Sc1 Zn2 (I4$_{1}$/amd), (001) face, 11.8 Å thick
functional: PBE
work function: 3.48 eV

RuFe (Pm-3m), (110) surface, 4.2 Å film
functional: PBE
work function: 4.75 eV

IrO2 (P42/mnm), (100) surface, 11.4 Å film
functional: LDA
work function: 6.51 eV

Mn1 Nb2 (P$\bar{3}$m1), (0001) face, 8.5 Å thick
functional: PBE
remark: doubtful
work function: 3.62 eV

CoNiB2 (Amm2), (010) surface, 5.7 Å film
functional: PBEsol
work function: 5.02 eV

C (R-3m), sheet, 3 layers
functional: r2SCAN+rVV10
remark: doubtful
work function: 4.33 eV
experiment: C (graphene, P63/mmc): work function 4.34 eV (monolayer, film)

hexagonal nickel nitride, (11$\bar{2}$0) face, 6.9 Å thick
functional: PBE
work function: 4.57 eV

Bi3 Sb1 Se2 Te4, Te$_{\mathrm{Bi}}$ (q = 0) defect (site 2 of 3) in a sheet, calculated in a cell of 20 atoms
functional: PBEsol
remark: doubtful
work function: 4.75 eV

monoclinic cobalt monogermanide, (100) face, 17.4 Å thick
functional: PBE
work function: 4.47 eV

O4 Ti1 V1 (Cmmm), (010) face, 13.2 Å thick
functional: r2SCAN
work function: 5.85 eV

Ta1 W1 (Cmmm), (100) face, 14.4 Å thick
functional: r2SCAN
work function: 3.98 eV

Cu2Sb-type manganese aluminum germanide (P4/nmm), (100) face, 3.8 Å thick
functional: LDA
work function: 4.39 eV

fluorite-type cobalt disilicide (Fm$\bar{3}$m), (111) face, 12.4 Å thick
functional: PBEsol
work function: 5.06 eV
experiment: CoSi2 (Fm-3m): work function 4.4 eV (approximate mid-value of reported values)

As2 Cu1 Y1 (P4/nmm), (100) face, 7.7 Å thick
functional: LDA
work function: 4.24 eV

Co2 Fe3 (R$\bar{3}$m), (0001) face, 8.2 Å thick
functional: PBE
work function: 4.33 eV

Ga1 Sb3 Se4 Te2, V$_{\mathrm{Sb}}$ (q = 0) defect (site 2 of 3) in a sheet, calculated in a cell of 20 atoms
functional: r2SCAN
remark: doubtful
work function: 5.52 eV